{"compound": "Cd3Sc3As3Se2S", "space_group": "Cm", "method": "GGA-PBEsol", "remark": "doubtful: it relaxed to a cell whose proportions differ from the given one's by over 8%", "formation energy [eV/atom]": -0.74}
{"compound": "Zr2TaRu6Zn3", "space_group": "Cmmm", "method": "GGA-PBEsol", "volume [Å³/atom]": 14.8}
{"compound": "BaPdAlSi2", "space_group": "I4mm", "method": "HSE06", "elastic constant C33 [GPa]": 127.2, "elastic constant C44 [GPa]": 53.37, "Poisson's ratio (Hill average)": 0.248, "longitudinal speed of sound in a polycrystal [km/s]": 5.117, "transverse speed of sound in a polycrystal [km/s]": 2.963, "elastic Debye temperature [K]": 357.3}
{"compound": "CsCaIrH6", "space_group": "F-43m", "method": "r²SCAN", "electron effective mass [m_e]": 0.95}
{"compound": "Na3HF2", "space_group": "P-3m1", "method": "HSE06", "electron effective mass [m_e]": 0.55}
{"compound": "zinc cyanamide (ZnCN2)", "space_group": "I-4m2", "method": "r²SCAN", "volume [Å³/atom]": 13.0, "measured": "ZnCN2 (I-42d): volume 13.16 Å³/atom (293 K, diffraction)"}
{"compound": "ordered ScTe0.5Se1.5", "space_group": "P1", "system": "(010)-plane biaxial strain: -4.5%", "method": "PET-OMat-S (machine-learned potential)", "volume [Å³/atom]": 25.2}
{"compound": "WPt2Cu", "space_group": "P4/mmm", "system": "(100)-plane biaxial strain: +0.75%", "method": "EAM (force field)", "energy relative to the unstrained cell [meV/atom]": 1.504, "mean in-plane stress, positive in tension [GPa]": 2.170}
{"compound": "Au3Li", "space_group": "P4/mmm", "method": "r²SCAN", "density of states within about 0.2 eV of the Fermi level [states/eV per atom]": 0.252, "Drude plasma energy (mean over directions) [eV]": 8.105, "Drude plasma energy (in the basal plane) [eV]": 8.897, "Drude plasma energy (along c) [eV]": 6.226, "resistivity times mean free path, ρλ (mean over directions) [10⁻¹⁶ Ω m²]": 9.843, "resistivity times mean free path, ρλ (in the basal plane) [10⁻¹⁶ Ω m²]": 8.462}
{"compound": "BaWP3", "space_group": "C2/m", "method": "r²SCAN", "density of states within about 0.2 eV of the Fermi level [states/eV per atom]": 0.328}
{"compound": "Ga3BP3Bi", "space_group": "Amm2", "method": "GGA-PBEsol", "volume [Å³/atom]": 20.1}
{"compound": "Y3ScAs3S", "space_group": "Amm2", "method": "r²SCAN", "formation energy [eV/atom]": -1.92}